DFT results

* intermetallic AlIr₂Sn₂ [P3̄m1, no. 164]: MACE-MPA-0 (machine-learned potential) V/N 18.3 Å³ per atom
* intermetallic Pd₂NiSn [Fm3̄m, no. 225]: DFT (PBEsol) V/N 14.8 Å³ per atom
* CuLuSrSe₂S [Cmc2₁, no. 36]: DFT (PBEsol) V/N 22.2 Å³ per atom
* intermetallic Ta₂Pd [P4/nmm, no. 129]: optB88-vdW V/N 17.1 Å³ per atom
* ordered Mg₀.₄Zn₀.₆Se₀.₈Te₀.₂ [Imm2, no. 44], under 2 GPa: r2SCAN meta-GGA V/N 24.5 Å³ per atom
* Y2Mn3NiGe4 [C222]: r2SCAN meta-GGA (remark: doubtful: the cell isn't fully relaxed) V/N 16.9 Å³ per atom
* CaCuZn2Sn [Fmm2]: N12 (remark: doubtful: it relaxed to a cell whose proportions differ from the given one's by over 8%) V/N 19.4 Å³ per atom
* ordered CsFe₂Se₁.₅S₀.₅ [Amm2, no. 38]: r2SCAN meta-GGA V/N 20.8 Å³ per atom
* NiAs-type NiSb: HSE06 hybrid DFT V/N 16.9 Å³ per atom [experimental value: volume = 17.28 Å³/atom (diffraction)]
* indium tungsten nitride InWN₃ [P2₁/m, no. 11]: r2SCAN meta-GGA (remark: doubtful: the cell may not be fully relaxed) V/N 15.3 Å³ per atom
* ordered In₀.₅Ga₀.₅Te [P3m1, no. 156]: rVV10 V/N 34.2 Å³ per atom
* SnGaKSeS₃ [P1, no. 1]: r2SCAN meta-GGA V/N 28.9 Å³ per atom
* intermetallic Ta₃W₂Ru [P4/mmm, no. 123]: HSE06 hybrid DFT V/N 16.4 Å³ per atom
* intermetallic Ti₂NiAl₈ [P4/mmm, no. 123]: optPBE-vdW V/N 15.7 Å³ per atom
* intermetallic LuTi₂Al₃Ga [Fmm2, no. 42]: HSE06 hybrid DFT V/N 17.7 Å³ per atom
* Li2TiN2 [P-3m1]: LDA+U V/N 8.4 Å³ per atom
* VF5 [Cc]: r²SCAN+D3(BJ) (remark: doubtful: two programs disagree under rVV10) V/N 13.9 Å³ per atom [experimental value: VF5 (Pnma): volume = 14.16 Å³/atom (diffraction)]
* beryllium sulfide BeS [P3̄m1, no. 164], -1% isotropic strain within the (0001) plane: r²SCAN+D3(BJ) V/N 15.3 Å³ per atom
* Ag2Sb2Se3S3 [Cm]: mBEEF V/N 24.2 Å³ per atom
* YHf2B6 [P6/mmm]: r²SCAN-L V/N 10.5 Å³ per atom
* B₅N₃Sb₂ [Imm2, no. 44]: r2SCAN meta-GGA V/N 11.1 Å³ per atom
* mercury telluride HgTe [F4̄3m, no. 216], -2.4% isotropic strain within the (001) plane: r2SCAN meta-GGA V/N 35.0 Å³ per atom [experimental value: unstrained HgTe (F-43m): volume = 33.70 Å³/atom (diffraction)]
* intermetallic YbHgSn [P6₃mc, no. 186], +1% isotropic strain within the (0001) plane: HSE06 hybrid DFT V/N 26.8 Å³ per atom
* CsRbSeF6 [P3m1]: PET-MAD-S 1.6 (machine-learned potential) V/N 17.6 Å³ per atom